crystal  space group  system  functional  remark  result  measured
KLiP2O6  C2  -  G0W0@r²SCAN, before the exciton  -  computed band gap by G0W0, before the exciton 9.43 eV  -
KMnO2  I-42d  -  r²SCAN+rVV10  -  net magnetic moment 0.00 μB/atom  -
PbAuF8  C2/m  -  r2SCAN  -  largest atomic moment 0.43 μB; magnetisation 0.00 T; lead of parallel spins over the best other order -9 meV per magnetic atom  -
Mg2SnS4  I-4  -  r2SCAN  -  computed least direct gap 2.57 eV  Mg2SnS4 (orthorhombic, Pnma): band gap 2.05 eV (approximate)
Li2Pt2Al3Sn  R3m  -  r2SCAN  -  density 8.41 g/cm³; energy above competing phases 101 meV/atom; cohesive energy 4.30 eV/atom; states at Fermi level 0.14 per eV per atom  -
Cs2LiYSb2  P42/nmc  -  r2SCAN  -  energy above competing phases -23 meV/atom  -
NiF3  R-3  -  PBE+U  -  formation energy -1.80 eV/atom  -
Er2Cl3  C2/m  -  vdW-DF3-opt2  -  density 6.01 g/cm³; energy above competing phases -44 meV/atom  -
NiMn7O12  C2/c  transition: Curie  r²SCAN+U fit to orders, Monte Carlo  -  Curie temperature by the fit to orders 136 K  -
K2MgSnO4  I-4  -  r2SCAN  -  formation energy -2.03 eV/atom  -
Y3AlI3  P-31m  -  r2SCAN  -  formation energy -1.02 eV/atom  -
K2Na2Zn3F10  I4/mmm  -  r2SCAN  -  computed band gap 4.67 eV  -
Li3Mn2(PO4)3  P-1  -  r²SCAN+U  -  computed least direct gap 1.49 eV  -
Sr2AlSbO6  R-3m  -  r2SCAN  -  volume 11.9 Å³/atom  -
LiCuMnS2  P2/m  -  HSE06  -  formation energy -0.99 eV/atom  -
GdPt3Si  P4mm  -  PBE  -  computed band gap 0.00 eV  band gap 0 eV (metallic, no gap)
CaNi4In  F-43m  -  r2SCAN  -  formation energy -0.17 eV/atom  -
iron oxyhydroxide  R3m  -  r²SCAN+rVV10  -  computed least direct gap 1.61 eV  -
TlInCl2  Pnma  -  G0W0 with spin-orbit coupling  -  computed band gap 2.86 eV  -
NeCs2SiF6  Fm-3m  -  r²SCAN0  -  volume 17.7 Å³/atom  -
Li4Fe5(PO4)6  P-1  -  r²SCAN+U  -  swelling with the Li, against the emptied crystal 4.0 %; mean voltage for removing all the Li 4.93 V; mean binding energy of the Li 4.93 eV per atom; energy above rivals with all the Li removed 102 meV per atom; energy above rivals once emptied of Li 102 meV per atom  -
Y2O2BrCl  P4mm  -  r2SCAN  -  shear modulus 26 GPa; Young's modulus 63 GPa  -
ThGeTe  Pnma  -  r²SCAN+rVV10  -  computed band gap 0.00 eV  -
Ba2SF2  P-3m1  -  HSE06  -  formation energy -3.33 eV/atom  -
Na2CdSn  P6_3/mmc  -  PBE  -  net magnetic moment 0.00 μB/atom  -
TiTaVO6  P4_2nm  -  PBE  -  net magnetic moment 0.22 μB/atom  -
BSO4F  Cc  -  r2SCAN  -  volume 11.3 Å³/atom  -
Li3Ni3NbO8  C2/m  -  r2SCAN  -  volume 9.5 Å³/atom  -
Cs3NiO2(O2)2  P-1  -  r²SCAN+U  the magnetic order is undecided  largest atomic moment 0.79 μB; magnetisation 0.05 T; lead of parallel spins over the best other order -1 meV per magnetic atom  -
Y3Pd2  R-3  -  r2SCAN  -  computed band gap 0.00 eV  -
MnWO5  P-1  -  r²SCAN+U  -  net magnetic moment 0.00 μB/atom  -
KCuF4  Pbcm  -  r²SCAN+rVV10  -  net magnetic moment 0.00 μB/atom  -